{"compound": "tetragonal Ba4Sn2TiRuO12", "space_group": "I4/mmm", "method": "PBEsol", "magnetic moment [μ_B/atom]": 0.1}
{"compound": "orthorhombic TiRuGe2O8", "space_group": "Imm2", "method": "LDA", "magnetic moment [μ_B/atom]": 0.1}
{"compound": "NbMoTa2S8", "space_group": "Pmmm", "method": "PBE", "magnetic moment [μ_B/atom]": 0.1}
{"compound": "ε-FeSi(001)", "system": "8.8 Å film", "method": "LDA", "magnetic moment [μ_B/atom]": 0.3}
{"compound": "L10 NiFe", "method": "LDA", "magnetic moment [μ_B/atom]": 1.5, "experiment": "Fe0.5Ni0.5 (alloy, Fm-3m): saturation moment per atom = 1.69 μB (experimental value quoted from Swartzendruber et al.)"}
{"compound": "L11 NiCu", "space_group": "R-3m", "system": "(10-10) surface, 4.3 Å film", "method": "PW91", "magnetic moment [μ_B/atom]": 0.2}
{"compound": "orthorhombic H2CrO2", "space_group": "Cmc2_1", "system": "isolated sheet, 1 layer", "method": "rVV10", "remark": "not the ground state", "magnetic moment [μ_B/atom]": 0.8}
{"compound": "Sr2TiMnO6", "space_group": "P4/mmm", "method": "rSCAN", "magnetic moment [μ_B/atom]": 0.3}
{"compound": "rhombohedral CrCl3", "system": "isolated sheet, 2 layers", "method": "HSE06", "magnetic moment [μ_B/atom]": 0.8}
{"compound": "hexagonal NdMn6Si5Ge", "space_group": "P6mm", "method": "PBE", "magnetic moment [μ_B/atom]": 1.0}
{"compound": "CrB", "system": "(001)-oriented slab, about 7 Å thick, with Fe for the outermost Cr", "method": "PBE", "magnetic moment [μ_B/atom]": 0.4}
{"compound": "rutile VO2", "space_group": "P42/mnm", "system": "(001) surface, 4.2 Å film", "method": "PBEsol", "magnetic moment [μ_B/atom]": 0.1}